PBEsol predicts that FeS (space group Fm-3m) (remark: not the ground state) has a density ρ of 5.502 g/cc, a mean distance to the closest neighbouring atom of 2.367 Å, a cell length a of 4.735 Å and a mean Fe-site bond distance (CN = 6) of 2.367 Å. Experimentally, FeS (α, P-62c) has a density of 4.74 g/cm³.

PBEsol predicts that Fe2Pt3Pd3 (space group P-4m2) has a mean density of states in a window of roughly ±0.2 eV centred on E_F of 1.032 states/eV per atom, a spin polarization around the Fermi energy of -36.30 % and a highest spin moment of any atom of 3.224 μB.

PET-OMAD-S (machine-learned potential) gives NbZr2TiSi8 (space group Amm2) an atomic volume of 15.3 Å^3/atom.

r2SCAN gives HfZrWMo3 (space group R3m) ((0001) in-plane biaxial strain of -3%) a mean density of states in a window of roughly ±0.2 eV centred on E_F of 0.454 states/eV per atom.

PBEsol gives ZrSnGe2O8 (space group Cmmm) an atomic volume of 11.0 Å^3/atom.

revPBE predicts that BaPbZr2O6 (space group P4/mmm) has an atomic volume of 15.2 Å^3/atom.

PBE gives Nd2FeAs2 (space group Ibam) a cell length a of 6.231 Å, a b-axis lattice constant of 12.45 Å and a unit cell dimension c of 6.058 Å.

PBE predicts that Li2PTaO6 (space group R3) has a frequency of the lowest Γ-point optical mode (negative values denote imaginary frequencies) of 134.3 cm-1.

PBE predicts that Ruddlesden–Popper Sr3Ti2O7 has a cell length a of 3.938 Å, a unit cell dimension c of 20.50 Å, a density ρ of 4.916 g/cc and a mean distance to the closest neighbouring atom of 2.128 Å. Measurements on Sr3Ti2O7 (I4/mmm) find a = 3.9, c = 20.4 Å (Ruddlesden-Popper).

r2SCAN gives Ir8GeSi7 (space group Cm) a mean density of states in a window of roughly ±0.4 eV centred on E_F of 0.421 states/eV per atom.

LDA gives SnGe6Pb (space group P3m1) (+0.75% biaxial strain in the (0001) plane) a computed band gap of 0.00 eV.

PET-MAD-S 1.6 (machine-learned potential) predicts that Pb5CdTe6 (space group C2/m) (+2% uniaxial strain along [100]) has a strain energy per atom of 1.587 meV/atom and a tension-positive uniaxial stress of 0.758 GPa.

PET-MAD-S 1.6 (machine-learned potential) predicts that ZrGe (space group Fm-3m) has a polycrystalline longitudinal elastic wave velocity v_l of 4.900 km/s, a transverse acoustic velocity v_T in polycrystalline form of 2.237 km/s and an elastic Debye temperature θ_D of 274.8 K.

PBE gives CoPtNi2Si4 (space group P21/m) ((001) in-plane biaxial strain of +1.6%) a mean density of states in a window of roughly ±0.4 eV centred on E_F of 0.311 states/eV per atom, a strain energy per atom of 5.993 meV/atom and an avg. in-plane stress (+ = tension) of 4.561 GPa.

r2SCAN gives CdZnO2 (space group R3m) (+3.38% shear strain between [11-20] and [0001]) (remark: doubtful: it includes the strain energy of another functional's geometry) a strain energy per atom of 0.786 meV/atom.

PBE gives Ru3Co5 (space group Pmm2) (same cell size and shape as Fe3Co5) a mean distance to the closest neighbouring atom of 2.398 Å and a mean Ru-site bond distance (CN = 8) of 2.505 Å.

PBE+U predicts that Ba3V2O8 (space group R-3m) has a computed k-mesh bandgap (can be wider than the actual bandgap, values under 0.1 eV given as 0) of 3.83 eV.

r2SCAN gives B1 ZrN an atomic volume of 12.1 Å^3/atom. When it is measured, the volume is 11.99 Å³/atom (diffraction).

PBEsol gives NbMo3C2N2 (space group P3m1) a mean density of states in a window of roughly ±0.2 eV centred on E_F of 0.276 states/eV per atom.

PW91 predicts that CoCu3Al5 (space group P2/m) has a net spin moment of 0.05 μ_B/atom.

PBE gives MnBr2 (space group C2/m) (same cell size and shape as MnCl2) a net spin moment of 0.00 μ_B/atom.

PET-OMAD-S (machine-learned potential) predicts that Cd2STe (space group P3m1) has an atomic volume of 29.3 Å^3/atom.

PBEsol predicts that PdRuSi (space group P-62m) ((0001) in-plane biaxial strain of +1%) has a relative change in the (0001) interplanar spacing of -1.455 %.

LDA gives InBN2 (space group I-42d) an electron band mass of 0.37 mₑ.

r²SCAN+D3(BJ) gives BiAsSeTe2 (space group R3m) a hole conductivity effective mass (directional harmonic mean) of 0.262 mₑ.

bond-order (force field) gives wurtzite ZnTe (space group P63mc) an atomic volume of 27.4 Å^3/atom. As measured, it has a volume of 27.59 Å³/atom (diffraction).

WC gives HfFe6Ge6-type LuMn6Sn6 ((0001) in-plane biaxial strain of +1%) a net spin moment of 1.03 μ_B/atom.

PBEsol gives 4H-ZnS (space group P63mc) a static ε_r of 8.9. Experiment gives ZnS (phase not stated) a static permittivity of 8.7 (polycrystal, 298 K, DC).

r2SCAN gives Cs2NaLaCl6 (space group P4/mmm) (at a pressure of 2 GPa) a computed smallest direct gap of 4.315 eV.

LAK predicts that Ba2CeMoSe6 (space group P4/mmm) (remark: doubtful) has a net spin moment of 0.22 μ_B/atom.

PBE predicts that CrTiHfN3 (space group P3m1) has a net spin moment of 0.33 μ_B/atom.

r2SCAN predicts that Hg2SSe (space group P3m1) (-1.2% biaxial strain in the (0001) plane) has a strain energy per atom of 2.196 meV/atom and an avg. in-plane stress (+ = tension) of -1.005 GPa.